{"compound": "MgLa₂P₂Te", "space_group": "P-6m2", "method": "optB88-vdW", "calculated bandgap [eV]": 1.27}
{"compound": "CdSiAs₂", "space_group": "I-42d", "system": "constrained to the ZnSiAs₂ lattice", "method": "HSE06@PBE", "calculated bandgap [eV]": 1.88, "measured": "unstrained CdSiAs2 (I-42d): band gap = 1.6 eV"}
{"compound": "Ti₂VWSi₈", "space_group": "C222", "method": "rev-vdW-DF2", "formation enthalpy [eV atom⁻¹]": -0.46}
{"compound": "Ni₃Pd", "space_group": "Pmmn", "system": "spin-unpolarized", "method": "r²SCAN", "density of states within about 0.2 eV of the Fermi energy [states/eV per atom]": 3.041}
{"compound": "Sc₃Ga₅BAl₃N₁₂", "space_group": "P31m", "method": "GGA-PBEsol", "remark": "without LO-TO splitting", "highest Γ-point phonon frequency [cm⁻¹]": 788}
{"compound": "IrCo₃", "space_group": "P-6m2", "method": "GGA-PBE", "volume per atom [Å³/atom]": 12.1}
{"compound": "GaSc₆InN₈", "space_group": "C2/m", "method": "SevenNet-0 (machine-learned potential)", "formation enthalpy [eV atom⁻¹]": -1.46}
{"compound": "GaAlNP", "space_group": "P3m1", "system": "-2% biaxial strain in the (0001) plane", "method": "GGA-PBEsol", "lattice constant a [Å]": 3.388, "unit cell dimension c [Å]": 5.864, "D_calc [g/cm3]": 4.036, "avg. NN distance rNN [Å]": 2.044, "minimum first-shell distance around P [Å]": 2.222, "d_max from P to its first coordination shell [Å]": 2.377}
{"compound": "ordered W₀.₅Mo₀.₅S₂", "space_group": "P-6m2", "method": "GLLB-SC", "calculated bandgap [eV]": 1.39, "measured": "W0.5Mo0.5S2 (alloy, P63/mmc): band gap = 1.4 eV (photoluminescence at ambient conditions)"}
{"compound": "Pb₂FeNbO₆", "space_group": "P4/mmm", "system": "+0.8% equibiaxial strain in (001)", "method": "SCAN", "density of states within about 0.2 eV of the Fermi energy [states/eV per atom]": 0.106, "spin polarization near the Fermi level [%]": -58.35, "largest local magnetic moment (spin contribution) [μB]": 4.105, "measured": "unstrained PbFe0.5Nb0.5O3 (alloy, rhombohedral perovskite, R3): ordered moment = 0.8 μB (polycrystal, for Fe, 77 K, neutron diffraction)"}
{"compound": "Ge₆S₅Se", "space_group": "P2/m", "method": "r²SCAN", "formation enthalpy [eV atom⁻¹]": -0.14}
{"compound": "GaBN₂", "space_group": "P3m1", "method": "DFT-LDA", "CBM effective mass [m0]": 0.40}
{"compound": "orthorhombic Sr₂Si", "system": "-1.5% equibiaxial strain in (010)", "method": "GGA-PBE", "calculated lowest direct band-gap energy E_dir [eV]": 0.308}
{"compound": "A15 Nb₃Al", "space_group": "Pm-3n", "system": "-3% equibiaxial strain in (001)", "method": "GGA-PBEsol", "calculated bandgap [eV]": 0.00, "measured": "unstrained Nb3Al (Pm-3n): band gap = 0 eV (a metal, no gap)"}
{"compound": "Ga₅PAsSb₃", "space_group": "R3m", "method": "PET-OMat-S (machine-learned potential)", "formation enthalpy [eV atom⁻¹]": -0.18}
{"compound": "In₂Al₃SbAs₄", "space_group": "Cm", "method": "GGA-PBE", "remark": "doubtful: the gap is so narrow that the bands may be crossed or inverted", "calculated bandgap [eV]": 0.07}
{"compound": "HgCd₅Se₂Te₄", "space_group": "P3m1", "method": "Stillinger-Weber (force field)", "lowest optical-branch frequency at the BZ center (negative for an imaginary mode) [cm⁻¹]": 24.65}
{"compound": "Ag₅In₄Sn", "space_group": "Cm", "system": "+1% equibiaxial strain in (010)", "method": "r²SCAN", "remark": "doubtful", "energy relative to the unstrained structure [meV/atom]": 0.976}
{"compound": "Bi2O2Se", "space_group": "I4/mmm", "system": "-4.5% uniaxial strain along [001], other dimensions held", "method": "HSE06@PBE", "calculated lowest direct band-gap energy E_dir [eV]": 2.093}
{"compound": "Ga₂B₃N₃As₂", "space_group": "Cm", "method": "GGA-PBE", "lattice constant a [Å]": 10.03, "b lattice parameter [Å]": 3.224, "unit cell dimension c [Å]": 7.747, "D_calc [g/cm3]": 5.357, "avg. NN distance rNN [Å]": 1.749, "β (conventional cell) [degrees]": 115.8}
{"compound": "Si₂CGe", "space_group": "R3m", "system": "+4.5% equibiaxial strain in (0001)", "method": "r²SCAN", "density of states within about 0.2 eV of the Fermi energy [states/eV per atom]": 0.053}
{"compound": "In₂BN₃", "space_group": "P3m1", "method": "WC", "remark": "doubtful: the gap is so narrow that the bands may be inverted", "CBM effective mass [m0]": 0.07}
{"compound": "Cu₃Sc₂AlO₆", "space_group": "C2/m", "method": "SevenNet-0 (machine-learned potential)", "remark": "without LO-TO splitting", "highest Γ-point phonon frequency [cm⁻¹]": 680}
{"compound": "SnGeSi₂O₈", "space_group": "C2", "method": "DFT-LDA", "remark": "doubtful: it relaxed to a cell whose proportions differ from the given one's by over 8%", "B0 [GPa]": 26}
{"compound": "NiCu", "space_group": "P4/nmm", "method": "GGA-PBE", "volume per atom [Å³/atom]": 11.4}
{"compound": "BaSr2Sn3O9", "space_group": "P4/mmm", "method": "MACE-MPA-0 (machine-learned potential)", "volume per atom [Å³/atom]": 14.1}
{"compound": "Nb3Sb", "space_group": "Pm-3n", "method": "PET-OMat-S (machine-learned potential)", "volume per atom [Å³/atom]": 18.8, "measured": "volume = 18.24 Å³/atom (diffraction)"}
{"compound": "RbAuSe", "space_group": "Cmcm", "system": "+2.4% equibiaxial strain in (100)", "method": "GGA-PBEsol", "lattice constant a [Å]": 6.756, "b lattice parameter [Å]": 8.559, "unit cell dimension c [Å]": 6.955, "D_calc [g/cm3]": 5.969, "avg. NN distance rNN [Å]": 2.755, "minimum first-shell distance around Se [Å]": 2.426, "measured": "RbAuSe (Cmcm): a = 6.782, b = 8.332, c = 6.744 Å (diffraction, on the paper's own axes)"}
{"compound": "HfSnS₄", "space_group": "C2/c", "method": "r²SCAN", "formation enthalpy [eV atom⁻¹]": -1.00}
{"compound": "NbN", "space_group": "F-43m", "system": "constrained to the HfN lattice", "method": "GGA-PBEsol", "density of states within about 0.2 eV of the Fermi energy [states/eV per atom]": 0.778}
{"compound": "MnFePtNi₅", "space_group": "Immm", "system": "+1% uniaxial deformation along [001]", "method": "SevenNet-0 (machine-learned potential)", "volume per atom [Å³/atom]": 11.9}
{"compound": "ordered Hf₀.₂₅Zr₀.₇₅S₂", "space_group": "P-4m2", "method": "vdW-DF-cx", "CBM effective mass [m0]": 0.18}